r2SCAN+U+rVV10 predicts that KNaCoBr4 in P21/m, monoclinic has a calculated direct gap Eg^dir of 3.29 eV.
GW (G₀W₀@r2SCAN) predicts that TeO3 in C2/m has a calculated direct gap Eg^dir of 4.95 eV, a quasi-particle pole strength at the valence band top of 0.77, a renormalisation factor Z at the conduction-band minimum of 0.82, a calculated SOC-corrected band gap of 4.77 eV and a calculated Eg^dir (with SOC) of 4.95 eV. In experiments on TeO3 (R-3c), the band gap is 3.1 eV (reanalysis of a published diffuse reflectance spectrum).
HSE06 gives C10H10BiBr5N2 in P-1 a calculated direct gap Eg^dir of 2.28 eV, a calculated SOC-corrected band gap of 2.15 eV and a calculated Eg^dir (with SOC) of 2.17 eV.
HSE06 gives CsAgBrF in P63mc, hexagonal a calculated direct gap Eg^dir of 3.38 eV and a calculated SOC-corrected band gap of 3.35 eV.